Computed values

formula	symmetry	case	lab value	theory	result
carbon ditelluride	Pbcn, No. 60	-	-	rVV10	calculated lowest direct bandgap 0.672 eV
C34H16	P21/c	-0.75% biaxial strain in the (001) plane	-	r2SCAN+rVV10	calculated lowest direct bandgap 1.535 eV
Al2 S5 Se1 Zn3	R3, No. 146	(0001) plane strained biaxially by +1%	-	AM05	calculated lowest direct bandgap 2.385 eV
SrZn2F6	C2/m	-	-	HSE03	calculated lowest direct bandgap 6.886 eV
C6H7ClO3	P1	-	-	DFT (LDA)	calculated lowest direct bandgap 4.746 eV
Tl2TeO2F4	I4/m	-	-	DD-r2SCANH	calculated lowest direct bandgap 5.646 eV
Ni2 O10 P2 U1	P-1, No. 2	-	-	DFT-HSE06	calculated lowest direct bandgap 3.764 eV; harmonic mean of the directional hole effective masses 2.337 m_0; largest single-site spin moment (m_max) 1.738 μ_B
silica	P6322, No. 182	-2.4% strain along the [0001] axis, no transverse cell relaxation	unstrained SiO2 (P42/mnm): optical gap 8.75 eV (single crystal, 290 K, optical absorption threshold)	RS-DDH	calculated lowest direct bandgap 9.972 eV
Sc2 Se4 Sn1 Te1	P1, No. 1	-	-	GW (G0W0@HSE06)	calculated lowest direct bandgap 2.247 eV
Ca2HfS4	Pbam	-	-	DD-RSH-CAM	calculated lowest direct bandgap 2.643 eV
cubic Hf3N4	I-43d	-1.5% biaxial strain in the (110) plane	unstrained Hf3N4 (I-43d): band gap 1.8 eV (at an unstated temperature, by x-ray absorption and emission)	DFT-HSE06	calculated lowest direct bandgap 1.901 eV; E_strain 7.112 meV/atom; average in-plane stress (tensile positive) -7.295 GPa
C2 I1 K1 N2	C2/m, No. 12	+1% [010] uniaxial strain	-	GLLB-SC	calculated lowest direct bandgap 7.142 eV
Hf1 Pt1 S8 Zr2	P2/m, No. 10	-	-	HSE06+D3(BJ)	calculated lowest direct bandgap 1.935 eV
K1 Pb2 Rb3 Zn2	Pm, No. 6	(001) plane strained biaxially by -1.5%	-	DFT-PBEsol	calculated lowest direct bandgap 0.437 eV
HgZn4S2Se3	R3m	-2.4% biaxial strain in the (10-10) plane, other dimensions held	-	DFT-HSE06	calculated lowest direct bandgap 1.969 eV; E_strain 13.67 meV/atom; average in-plane stress (tensile positive) -4.012 GPa
21R-SiC	R3m	+4.5% shear strain between [1-100] and [0001]	unstrained SiC (3C, F-43m): smallest direct gap 6.0 eV (298 K)	DFT-r2SCAN	calculated lowest direct bandgap 3.233 eV
O6 Sb2 Sn1	C2/c, No. 15	-2.4% biaxial (001) strain at constant perpendicular cell length	-	M06-SX	calculated lowest direct bandgap 0.801 eV
Hf1 O10 Ta2 W1	P4, No. 75	under an applied pressure of 10 GPa	-	PBE0	calculated lowest direct bandgap 4.163 eV; median photon energy of the optical transitions 10.23 eV
Ga4BPAs4	Imm2	+2% biaxial strain in the (100) plane	-	GW (G0W0@r2SCAN)	calculated lowest direct bandgap 0.882 eV
C18H10Cl2O2S2	P-1, No. 2	under an applied pressure of 4 GPa	C18H10Cl2O2S2 (P-1) at ambient pressure: optical gap 2.08 eV (295 K, optical spectroscopy)	HSE06+D3	calculated lowest direct bandgap 1.878 eV
Ge4 N8 Si1 Sn1	I-4, No. 82	-	-	SCAN+rVV10	calculated lowest direct bandgap 2.230 eV
Ir8 S7 Te5	P1, No. 1	(001) plane strained biaxially by -1.2%	-	PBE0-1/3	calculated lowest direct bandgap 1.706 eV; median photon energy of the optical transitions 4.684 eV
H-type lanthanum disilicate	-	+0.75% [010] uniaxial strain	-	DD-RSH-CAM	calculated lowest direct bandgap 8.585 eV
C6H9InF3NO	P21/c, No. 14	-	-	optPBE-vdW	calculated lowest direct bandgap 3.792 eV
FeN3O3Br	P63mc	-	-	HSE06+D3	calculated lowest direct bandgap 2.502 eV
C3H7PO2	P-1, No. 2	under an applied pressure of 4 GPa	-	DD-PBE0	calculated lowest direct bandgap 6.719 eV
C3H6CrN2O6	P21/m, No. 11	under an applied pressure of 2 GPa	-	DFT-HSE06	calculated lowest direct bandgap 2.784 eV
α-cristobalite germania	-	-1% [100] uniaxial strain	unstrained GeO2 (rutile, P42/mnm): band gap 4.68 eV	DD-RSH-CAM	calculated lowest direct bandgap 8.249 eV
Sc2Te3	Fddd	+2.4% shear strain between [100] and [001]	-	GAM	calculated lowest direct bandgap 0.275 eV
magnesium pyrovanadate	P-1, No. 2	-1% [010] uniaxial strain	-	DFT (LDA)	calculated lowest direct bandgap 2.907 eV
cubic perovskite silver tantalate	-	-	-	SCAN+rVV10	calculated lowest direct bandgap 2.553 eV
Au1 K3 Sn4	Pmmn, No. 59	under an applied pressure of 1 GPa	-	DFT-r2SCAN	calculated lowest direct bandgap 0.706 eV